Simulation summary

DFT (PBEsol) predicts that PbSi7C8 in Pm, no. 6 (remark: doubtful) has a mean electronic relative permittivity of 8.070 and a long-wavelength refractive index (mean over directions) of 2.841.
DFT-LDA gives palmierite-type V2Sr3O8 (+2.4% strain applied along the [0001] axis) a mean electronic relative permittivity of 3.918, a long-wavelength refractive index (mean over directions) of 1.980 and a birefringence (extraordinary less ordinary index) of 0.008.
DFT-LDA gives GaAl3N4 in P-43m a mean electronic relative permittivity of 4.865, a long-wavelength refractive index (mean over directions) of 2.206 and a birefringence (extraordinary less ordinary index) of 0.000.
Measurements on unstrained Tl3AsSe3 (R3m) find a refractive index of 3.15 (single crystal, at 3390 nm, light polarisation listed as perpendicular, [100] acoustic wave). DFT (PBE) gives Tl3AsSe3 in R3m (+2% biaxial strain in the (10-10) plane) (remark: doubtful) a mean electronic relative permittivity of 10.09 and a long-wavelength refractive index (mean over directions) of 3.177.
DFT (PBE) predicts that Pb2MgSSe2 in P-3m1, no. 164 (remark: doubtful) has a mean electronic relative permittivity of 12.30 and a long-wavelength refractive index (mean over directions) of 3.506.
DFT (PBE) gives MgCdSe2 in P3m1 (remark: doubtful) a mean electronic relative permittivity of 5.840 and a long-wavelength refractive index (mean over directions) of 2.417.
DFT (PBE) predicts that Co4Zr4Sb3As in P-43m, no. 215 (remark: doubtful) has a mean electronic relative permittivity of 18.73 and a long-wavelength refractive index (mean over directions) of 4.328.
Experimentally, BN (cubic, F-43m) has a refractive index of 2.12. Experimentally, BN (hexagonal layered (hBN), P63/mmc) has a size of the birefringence of 0.9 (single crystal, at 250 nm, optically negative, imaging spectroscopic ellipsometry). Experimentally, BN (phase not stated) has an electronic permittivity of 4.5 (optical dielectric constant). DFT (PBE) predicts that wurtzite BN has a mean electronic relative permittivity of 4.585, a long-wavelength refractive index (mean over directions) of 2.141 and a birefringence (extraordinary less ordinary index) of 0.037.
DFT-LDA gives MgNaP in P6_3mc, no. 186 (+1.5% biaxial strain parallel to (0001)) (remark: doubtful) a mean electronic relative permittivity of 7.573 and a long-wavelength refractive index (mean over directions) of 2.752.
When GaN (F-43m) is measured, the electronic permittivity is 5.35 (zinc blende, single crystal, 300 K). DFT (PBEsol) gives zinc-blende GaN in F-43m a mean electronic relative permittivity of 5.942.
DFT (PBE) gives PbCdSSe in P63mc (-1.5% uniaxial strain along [0001]) (remark: doubtful) a mean electronic relative permittivity of 8.387 and a long-wavelength refractive index (mean over directions) of 2.896.
Experimentally, unstrained Ag2S (P21/c) has a refractive index of 3.55 (at 589 nm, only one index listed). DFT (PBEsol) gives Ag2S in Cmcm, no. 63 (-2.4% biaxial strain parallel to (100)) (remark: doubtful) a mean electronic relative permittivity of 11.40 and a long-wavelength refractive index (mean over directions) of 3.376.
DFT (PBE) gives Zn4TeSe3 in P-43m (at 4 GPa) (remark: doubtful) a mean electronic relative permittivity of 7.783 and a long-wavelength refractive index (mean over directions) of 2.790.
DFT (PBEsol) predicts that VGaRb4F12 in P-3m1, no. 164 (-3% strain applied along the [0001] axis) (remark: doubtful) has a mean electronic relative permittivity of 2.336.
DFT (PBEsol) predicts that Na2Sb2TeSe3 in Pm, no. 6 (-3% biaxial strain parallel to (001), zero out-of-plane strain) (remark: doubtful) has a mean electronic relative permittivity of 13.67 and a long-wavelength refractive index (mean over directions) of 3.697.
r2SCAN+D4 predicts that AlKF4 in I-4m2, no. 119 (sheared by +4.5% between the [100] and [001] axes) has a mean electronic relative permittivity of 1.770.
DFT (PBEsol) gives WSnO5 in Pm, no. 6 (remark: doubtful) a mean electronic relative permittivity of 5.838.
Measurements on NaH (Fm-3m) find a refractive index of 1.47 (B1, at 589 nm). DFT (PBE) predicts that NaH in Fm-3m has a mean electronic relative permittivity of 3.151, a long-wavelength refractive index (mean over directions) of 1.775 and a birefringence (extraordinary less ordinary index) of 0.000.
DFT (PBEsol) gives NaK5Se3 in P-62m, no. 189 (remark: doubtful) a mean electronic relative permittivity of 4.010 and a long-wavelength refractive index (mean over directions) of 2.002.
In experiments on unstrained Si (diamond, Fd-3m), the electronic permittivity is 11.9 (298 K). DFT (PBEsol) gives hexagonal diamond Si in P63/mmc (-0.75% biaxial strain in the (0001) plane) (remark: doubtful) a mean electronic relative permittivity of 13.42.
DFT (PBE) gives AlGaCu2O4 in P2/m, no. 10 (lattice fixed to that of Cu2InAlO4) (remark: doubtful) a mean electronic relative permittivity of 5.482.
DFT (PBEsol) predicts that ZnCa2N2 in I4/mmm, no. 139 (+2.4% biaxial strain parallel to (001)) (remark: doubtful) has a mean electronic relative permittivity of 6.372 and a long-wavelength refractive index (mean over directions) of 2.524.
As measured, SiC (3C, F-43m) at ambient pressure has an electronic permittivity of 6.52 (300 K). PW91 gives 3C-SiC (pressurized to 12 GPa) a mean electronic relative permittivity of 6.800.
In experiments on unstrained ScBO3 (calcite type, R-3c), the refractive index is 1.872 (in the basal plane). DFT (PBEsol) predicts that calcite-type ScBO3 (sheared by +2.4% between the [0001] and [1-100] axes) has a mean electronic relative permittivity of 3.955 and a long-wavelength refractive index (mean over directions) of 1.989.
DFT (PBEsol) predicts that AlGaIn2N4 in Cm, no. 8 (remark: doubtful) has a mean electronic relative permittivity of 7.022 and a long-wavelength refractive index (mean over directions) of 2.650.
Experimentally, Na2MgC2O6 (R-3) has a refractive index of 1.605 (eitelite, at 589 nm, in the basal plane). DFT (PBEsol) predicts that Na2MgC2O6 in R-3 has a mean electronic relative permittivity of 2.525, a long-wavelength refractive index (mean over directions) of 1.589 and a birefringence (extraordinary less ordinary index) of -0.167.
Experimentally, MgO (cubic, Fm-3m) has an electronic permittivity of 2.964. DFT (PBE) predicts that MgO in P6_3/mmc, no. 194 has a mean electronic relative permittivity of 2.644.
DFT (PBEsol) gives rhombohedral CsGeBr3 (remark: doubtful) a mean electronic relative permittivity of 4.123 and a long-wavelength refractive index (mean over directions) of 2.031.
DFT (PBEsol) gives PbGe2SiO8 in Cmmm (on the lattice of SnGe2SiO8) (remark: doubtful) a mean electronic relative permittivity of 4.711 and a long-wavelength refractive index (mean over directions) of 2.171.
DFT (PBE) predicts that MgGeN2 in R-3m, no. 166 (+2% biaxial strain parallel to (0001)) has a mean electronic relative permittivity of 6.426, a long-wavelength refractive index (mean over directions) of 2.535 and a birefringence (extraordinary less ordinary index) of -0.243.
DFT (PBEsol) gives TiGeO4 in Cmmm (+1% biaxial strain in the (010) plane) (remark: doubtful) a mean electronic relative permittivity of 6.063.
Experiment gives unstrained NaOH (orthorhombic, Cmcm) a refractive index of 1.472 (at 589 nm, greatest principal value). PBE+D3(BJ) predicts that monoclinic NaOH in P21/m (-1% uniaxial strain along [100]) has a mean electronic relative permittivity of 2.338 and a long-wavelength refractive index (mean over directions) of 1.529.